## alpha-PbO2-type germanium dioxide, cobalt replacing germanium, substitution level 1/8
GAM results
net μ$_{spin}$ per cell: 5 μ_B
maximum spin magnetic moment on a single atom: 3.031 μ_B

## In$_4$Sr$_2$O$_7$N (#1), large pair separation
rev-vdW-DF2 results
net μ$_{spin}$ per cell: 2 μ_B
maximum spin magnetic moment on a single atom: 0.518 μ_B

## purple plague (AuAl2) (Fm-3m), Ag substituting for Al, 1 in 32
HSE06 results
remark: doubtful
electronic density of states near the Fermi level (within about 0.4 eV): 0.305 states/eV per atom

## AgLaBaS$_3$ (#63), antimony replacing sulfur (5-fold site), substitution level 1/18
optB88-vdW results
net μ$_{spin}$ per cell: 1 μ_B
maximum spin magnetic moment on a single atom: 0.476 μ_B

## WV(100) (#129), 9.2 Å slab
r²SCAN results
electronic density of states near the Fermi level (within about 0.2 eV): 1.012 states/eV per atom

## NiMgO$_3$(001) (#62), 4.9 Å slab
r²SCAN results
electron affinity: 5.73 eV

## digallium pentatelluride (Ga$_2$Te$_5$) (#87), (101)-oriented surface, 10.3 Å slab
HSE06 results
calculated band-gap energy: 1.54 eV
observed: Ga2Te5 (I4/m): smallest direct gap 1.36 eV (film, optical absorption corrected for scattering)

## Al2Se5 (C2/m), neutral Se vacancy (3-fold site), 42-atom cell, Se-rich
HSE06+D3(BJ) results
remark: doubtful: it includes the strain energy of another functional's geometry
formation energy: 3.86 eV

## Sn$_3$In$_8$(110) (#12), 4.3 Å slab
PBEsol results
surface energy γ: 0.53 J/m^2

## HfCo4Ge6 (I-42m)
r²SCAN results
electronic density of states near the Fermi level (within about 0.4 eV): 0.485 states/eV per atom

## MnCs$_2$Se$_2$ (#72), neutral fluorine in an interstitial position, 30-atom supercell
r²SCAN results
remark: not the ground state
max. displacement of host atoms: 0.731 Å

## germanium telluride (GeTe) (#83), (001)-oriented surface, 9.9 Å slab
r²SCAN results
nearest-neighbor distance averaged over all atoms: 2.655 Å
slab thickness d between the centres of the outermost atoms: 7.923 Å
separation of the closest pair of atoms: 2.602 Å

## LaAg3Sb2 (P-3m1), neutral Sb-on-Ag antisite (6-fold site), 36-atom cell
HSE06 results
calculated energy separation between the highest filled and lowest empty states: 0.000 eV

## CoRhIrV (#10)
r²SCAN results
K$_0$: 298 GPa

## Ag$_2$Pt (#10)
r²SCAN results
formation energy per atom: -0.04 eV/atom

## TaRe3S4Te4 (R3m)
r2SCAN+SOC results
electronic density of states near the Fermi level (within about 0.4 eV): 0.390 states/eV per atom

## Mo$_2$V$_3$ (#166)
PET-MAD-S 1.6 (machine-learned potential) results
isotropic shear modulus μ (Hill approximation): 67.79 GPa
VRH-averaged elastic modulus E: 180.3 GPa
C$_{11}$: 258.5 GPa
C$_{12}$: 127.5 GPa
C$_{13}$: 138.1 GPa
C$_{33}$: 265.2 GPa

## AgScSrTe$_3$(001) (#11), 9.5 Å slab
AM05 results
remark: doubtful: it includes the strain energy of another functional's geometry
surface energy γ: 0.30 J/m^2

## ZrMgLi$_2$Se$_4$ (#10), neutral zirconium antisite on the magnesium site, 32-atom supercell
r²SCAN results
average outward movement of the atoms coordinating the defect site: -0.017 Å
max. displacement of host atoms: 0.118 Å

## TiCu2 (Fd-3m)
PBEsol+DMFT results
highest long-lived on-site d-electron moment in the paramagnetic (PM) phase: 0.954 μ_B
max. instantaneous d moment: 1.855 μ_B

## HgCd$_4$SeTe$_4$(010) (#8), 4.5 Å slab
HSE06 results
nearest-neighbor distance averaged over all atoms: 2.706 Å
slab thickness d between the centres of the outermost atoms: 2.881 Å
separation of the closest pair of atoms: 2.580 Å

## Hf6CN5 (Cmmm)
WC results
remark: doubtful: it includes the strain energy of another functional's geometry
formation energy per atom: -1.99 eV/atom

## Li$_6$NCl$_3$(11$\bar{2}$0) (#164), 5.4 Å slab
LDA results
E$_{vac}$ − E$_{VBM}$: 3.58 eV

## gadolinium aluminate (GdAlO$_3$) (#167)
HSE06 results
maximum spin magnetic moment on a single atom: 6.849 μ_B
observed: GdAlO3 (Pnma): ordered moment 6.1 μB (for Gd, below 0.83 of the Néel temperature, neutron diffraction)